Simulation summary

| crystal | space group | system | theory | remark | result | lab value |
|---|---|---|---|---|---|---|
| FNTh | R-3m, No. 166 | - | DFT (r2SCAN) | - | lattice parameter a 4.008 angstrom; unit cell dimension c 20.32 angstrom; volumetric mass density 9.341 g/cm3; average nearest-neighbor distance 2.449 angstrom; average bond length from F to its 10 closest atoms 2.736 angstrom | a = 4.009, c = 20.239 Å |
| HfO8Si2Sn | C2/m, No. 12 | - | B1WC | - | computed lowest direct band-gap energy E_dir 4.475 eV | - |
| BeCu2SnTe4 | I-4, No. 82 | under uniaxial strain of -1.6% in the [100] direction | MACE-MPA-0 (machine-learned potential) | - | frequency of the lowest Γ-point optical mode (negative values denote imaginary frequencies) 59.23 1/cm | - |
| 3R-MoSe2 | - | +1.5% [1-100] uniaxial strain, lateral dimensions fixed | DD-RSH-CAM | - | computed lowest direct band-gap energy E_dir 1.926 eV | unstrained MoSe2 (2H, P63/mmc): smallest direct gap 1.69 eV (single crystal, 77 K, A exciton series limit, E perpendicular to c, exciton absorption series) |
| As2Mg2Zn | P3m1, No. 156 | (0001) plane strained biaxially by -2.25% | DFT-PBEsol | without LO-TO splitting | highest Γ-point phonon frequency 314 1/cm | - |
| Ba3Lu4O9 | R-3, No. 148 | - | DFT (r2SCAN) | - | volumetric mass density 8.066 g/cm3; average nearest-neighbor distance 2.282 angstrom; lattice parameter a 6.000 angstrom; unit cell dimension c 24.88 angstrom; mean Lu-site bond distance (CN = 6) 2.231 angstrom | - |
| Ca2Si3 | Immm | - | DFT (r2SCAN) | - | ΔHf -0.36 eV per atom | - |
| ZrMoSn2S8 | C2/m | - | DFT-PBEsol | - | N(E) within ~0.4 eV of EF 0.451 states/eV per atom; shear modulus (VRH average) 22.11 GPa; Young's modulus E in the Hill approximation 54.60 GPa; polycrystalline Poisson's ratio ν (Hill average) 0.235; longitudinal sound velocity vl (polycrystalline) 3.899 km s⁻¹; polycrystalline transverse sound velocity 2.296 km s⁻¹ | - |